At the GGA-PBEsol level, CaF2-type nickel disilicide (at 8 gigapascals) shows a volume of 12.5 Å³/atom. Experimentally, NiSi2 (Fm-3m) at ambient pressure has a volume of 13.17 Å³/atom (diffraction).
At the PET-MAD-S 1.6 (machine-learned potential) level, Mg5HgSTe2Se3 (Cm) (-1.2% biaxial strain in the (100) plane) shows a volume of 28.2 Å³/atom.
According to rev-vdW-DF2, ordered MoS0.5SeTe0.5 (#156) (ε_biax = +1.5% in the (0001) plane) has a volume of 21.3 Å³/atom.
At the GGA-PBEsol level, rutile NiF2 (P42/mnm) shows a volume of 10.9 Å³/atom. Experimentally, NiF2 (P42/mnm) has a volume of 11.11 Å³/atom (diffraction).